Calculated properties

Within PET-OMAD-S (machine-learned potential), Ag$_{3}$Cu$_{3}$Al$_{2}$ in Pm is found to have a shear modulus (Hill average) of 23.09 GPa and a Young's modulus (Hill average) of 65.17 GPa.

Li$_{3}$Mg$_{5}$ in P3m1 was studied in PET-OMat-S (machine-learned potential), where its shear modulus (Hill average) equals 14.01 GPa, its Young's modulus (Hill average) equals 35.50 GPa, its elastic constant C11 equals 47.63 GPa, its elastic constant C12 equals 22.91 GPa, its elastic constant C13 equals 9.71 GPa and its elastic constant C33 equals 49.38 GPa.

Within MACE-MPA-0 (machine-learned potential), CoPd$_{3}$SiGe$_{3}$ in Pm is found to have a shear modulus (Hill average) of 49.88 GPa and a Young's modulus (Hill average) of 132.7 GPa.

GaAlNP in Pmm2 was studied in PET-MAD-S 1.6 (machine-learned potential), where its shear modulus (Hill average) equals 71.19 GPa, its Young's modulus (Hill average) equals 179.2 GPa, its Poisson's ratio (Hill average) equals 0.258, its Vickers hardness (empirical estimate) equals 10.75 GPa, its longitudinal speed of sound in a polycrystal equals 7.487 km/s and its transverse speed of sound in a polycrystal equals 4.274 km/s.

WPtSi in Pnma was studied in PET-OMat-S (machine-learned potential), where its shear modulus (Hill average) equals 65.14 GPa and its Young's modulus (Hill average) equals 178.6 GPa.

Ag$_{2}$BeSiO$_{4}$ in Pc was studied in MACE-MPA-0 (machine-learned potential), where its shear modulus (Hill average) equals 38.76 GPa, its Young's modulus (Hill average) equals 104.5 GPa, its Poisson's ratio (Hill average) equals 0.349, its longitudinal speed of sound in a polycrystal equals 5.434 km/s, its transverse speed of sound in a polycrystal equals 2.618 km/s and its elastic Debye temperature equals 386.7 K.

Within PET-OMat-S (machine-learned potential), AgCuCoSn in Pmm2 is found to have a shear modulus (Hill average) of 32.36 GPa, a Young's modulus (Hill average) of 88.10 GPa, a Poisson's ratio (Hill average) of 0.361, a longitudinal speed of sound in a polycrystal of 3.981 km/s, a transverse speed of sound in a polycrystal of 1.855 km/s and an elastic Debye temperature of 249.9 K.

Within PET-MAD-S 1.6 (machine-learned potential), TlCl in Cmcm is found to have a shear modulus (Hill average) of 7.04 GPa, a Young's modulus (Hill average) of 18.73 GPa, an energy relative to the CsCl type structure of 0.42 meV/atom, a Poisson's ratio (Hill average) of 0.330, a longitudinal speed of sound in a polycrystal of 2.070 km/s and a transverse speed of sound in a polycrystal of 1.043 km/s. Measurements on TlCl (CsCl type, Pm-3m) find a shear modulus of 9.24 GPa (300 K, Hill average from single-crystal constants, ultrasonic pulse), a Poisson's ratio of 0.324 (298 K, Hill average from single-crystal constants, ultrasonic pulse), a longitudinal speed of sound of 2.271 km/s (298 K, Hill average from single-crystal constants, ultrasonic pulse) and a transverse speed of sound of 1.159 km/s (298 K, Hill average from single-crystal constants, ultrasonic pulse). Measurements on TlCl (Pm-3m) find a Young's modulus of 24 GPa.

ordered Sn$_{0.5}$Si$_{0.5}$O$_{2}$ in C222$_{1}$ was studied in MACE-MPA-0 (machine-learned potential), where its shear modulus (Hill average) equals 19.84 GPa, its Young's modulus (Hill average) equals 44.30 GPa and its highest zone-centre vibration of the computed cell equals 990.0 cm⁻¹.

Within PET-OMAD-S+D3(BJ) (machine-learned potential), GaAl4P5 in Cm is found to have a shear modulus (Hill average) of 42.80 GPa, a Young's modulus (Hill average) of 110.3 GPa, a Poisson's ratio (Hill average) of 0.289, a Vickers hardness (empirical estimate) of 6.463 GPa, a longitudinal speed of sound in a polycrystal of 7.202 km/s and a transverse speed of sound in a polycrystal of 3.926 km/s.

Within PET-OMat-S (machine-learned potential), ScVC2 in R-3m is found to have a shear modulus (Hill average) of 152.7 GPa, a Young's modulus (Hill average) of 372.5 GPa, an elastic constant C11 of 416.3 GPa, an elastic constant C12 of 121.2 GPa, an elastic constant C13 of 129.9 GPa and an elastic constant C33 of 395.8 GPa.

ZnTiO$_{3}$ in C2/m was studied in MACE-MPA-0 (machine-learned potential), where its shear modulus (Hill average) equals 40.97 GPa, its Young's modulus (Hill average) equals 109.4 GPa, its Poisson's ratio (Hill average) equals 0.335, its longitudinal speed of sound in a polycrystal equals 6.090 km/s, its transverse speed of sound in a polycrystal equals 3.034 km/s and its elastic Debye temperature equals 442.3 K.

Within MACE-MPA-0 (machine-learned potential), PdPt$_{5}$GeSi$_{5}$ in Pmm2 is found to have a shear modulus (Hill average) of 65.14 GPa, a Young's modulus (Hill average) of 174.2 GPa, an elastic constant C11 of 224.8 GPa, an elastic constant C12 of 145.3 GPa, an elastic constant C13 of 126.5 GPa and an elastic constant C33 of 388.5 GPa.

Within PET-OMat-S (machine-learned potential), InGaO3 in P63/mmc is found to have a shear modulus (Hill average) of 72.64 GPa, a Young's modulus (Hill average) of 190.1 GPa, an elastic constant C11 of 256.0 GPa, an elastic constant C12 of 132.2 GPa, an elastic constant C13 of 116.8 GPa and an elastic constant C33 of 249.0 GPa.

Within PET-OMat-S (machine-learned potential), WGe2SiO8 in Cmm2 is found to have a shear modulus (Hill average) of 125.1 GPa and a Young's modulus (Hill average) of 317.1 GPa.

Within PET-OMat-S+D3(BJ) (machine-learned potential), Cu2S in Fm-3m is found to have a shear modulus (Hill average) of 26.83 GPa, a Young's modulus (Hill average) of 75.24 GPa, an elastic constant C11 of 153.0 GPa, an elastic constant C12 of 115.5 GPa, an elastic constant C44 of 34.12 GPa and a Poisson's ratio (Hill average) of 0.402.

Within PET-OMat-S (machine-learned potential), Ge$_{3}$Hf$_{3}$N$_{8}$ in P$\bar{6}$ is found to have a shear modulus (Hill average) of 34.98 GPa, a Young's modulus (Hill average) of 96.89 GPa, an elastic constant C11 of 189.3 GPa, an elastic constant C12 of 129.0 GPa, an elastic constant C13 of 92.47 GPa and an elastic constant C33 of 261.9 GPa.

Within MACE-MPA-0 (machine-learned potential), La$_{2}$NiSiO$_{6}$ in P4/mmm (remark: not the ground state) is found to have a shear modulus (Hill average) of 107.6 GPa, a Young's modulus (Hill average) of 271.2 GPa, an elastic constant C11 of 317.9 GPa, an elastic constant C12 of 115.5 GPa, an elastic constant C13 of 126.3 GPa and an elastic constant C33 of 321.0 GPa.

NaBiSe$_{2}$ in Fd$\bar{3}$m was studied in PET-OMat-S (machine-learned potential), where its shear modulus (Hill average) equals 21.13 GPa, its Young's modulus (Hill average) equals 53.09 GPa, its highest zone-centre vibration of the computed cell equals 155.4 cm⁻¹, its energy relative to the R-3m order equals 1.669 meV/atom, its Poisson's ratio (Hill average) equals 0.256 and its longitudinal speed of sound in a polycrystal equals 3.310 km/s.

Within PET-MAD-S 1.6 (machine-learned potential), PbSe in Fm$\bar{3}$m (using the PbS cell parameters) is found to have a shear modulus (Hill average) of 27.04 GPa, a Young's modulus (Hill average) of 72.28 GPa, an elastic constant C11 of 174.8 GPa, an elastic constant C12 of 23.05 GPa, an elastic constant C44 of 11.21 GPa and a Poisson's ratio (Hill average) of 0.336. In the lab, unstrained PbSe (Fm-3m) shows a C12 of 19.3 GPa (300 K) and a Poisson's ratio of 0.29 (300 K, from measured sound speeds, ultrasonic pulse-echo). In the lab, unstrained PbSe (clausthalite, Fm-3m) shows a shear modulus of 25.9 GPa and a Young's modulus of 66.9 GPa. In the lab, unstrained PbSe (rock salt, Fm-3m) shows a C11 of 123.7 GPa (298 K) and a C44 of 16.42 GPa (195.8 K).

Within PET-OMat-S (machine-learned potential), CoCu$_{2}$Al$_{3}$ in P4/mmm is found to have a shear modulus (Hill average) of 51.21 GPa, a Young's modulus (Hill average) of 136.2 GPa, an elastic constant C11 of 157.9 GPa, an elastic constant C12 of 129.7 GPa, an elastic constant C13 of 114.4 GPa and an elastic constant C33 of 169.9 GPa.

Within PET-MAD-S 1.6 (machine-learned potential), Ta$_{2}$V$_{3}$CN$_{4}$ in Cm is found to have a shear modulus (Hill average) of 229.7 GPa and a Young's modulus (Hill average) of 548.4 GPa.

TaAlN$_{2}$ in P$\bar{3}$m1 was studied in MACE-MPA-0 (machine-learned potential), where its shear modulus (Hill average) equals 151.1 GPa, its Young's modulus (Hill average) equals 381.3 GPa, its elastic constant C11 equals 534.0 GPa, its elastic constant C12 equals 172.1 GPa, its elastic constant C13 equals 101.0 GPa and its elastic constant C33 equals 585.4 GPa.

ordered Cd$_{0.5}$Hg$_{0.5}$Te in P$\bar{4}$m2 was studied in PET-OMat-S (machine-learned potential), where its shear modulus (Hill average) equals 13.56 GPa, its Young's modulus (Hill average) equals 35.78 GPa, its elastic constant C11 equals 55.28 GPa, its elastic constant C12 equals 16.21 GPa, its elastic constant C13 equals 27.76 GPa and its elastic constant C33 equals 43.43 GPa.